First-principles data

crystal & symmetry & system & functional & remark & result & experiment \\
\hline
Sr3SiO & Imma, No. 74 & Sn substitutional on Si (Sn_Si), 1 of 8 replaced & hybrid DFT (HSE06) & - & calculated largest Eg near the Fermi energy 0.545 eV; calculated energy of the lowest unoccupied state relative to the highest occupied state 0.545 eV & undoped Sr3SiO (Pnma): band gap 0.84 eV (powder, diffuse reflectance) \\
GaHg2AgSe4 & I-42m, No. 121 & Bi substitutional on Hg (Bi_Hg), 1 of 8 replaced & DFT (r2SCAN) & - & calculated largest Eg near the Fermi energy 0.472 eV; calculated energy of the lowest unoccupied state relative to the highest occupied state 0.000 eV & - \\
UFe8Al4 & C2/m & Ge substituting for Al, 1 in 8 & DFT-PBEsol & doubtful & cell parameter a 9.616 Å; lattice constant b 8.366 Å; unit-cell edge length c 4.727 Å; ⟨d⟩ from the doped site to its 14 NNs 2.723 Å; lattice volume change on a per-atom basis 0.510 % & - \\
LaCa4Se5 & I4/mmm, No. 139 & - & DFT-PBEsol & - & bulk modulus B0 57 GPa & - \\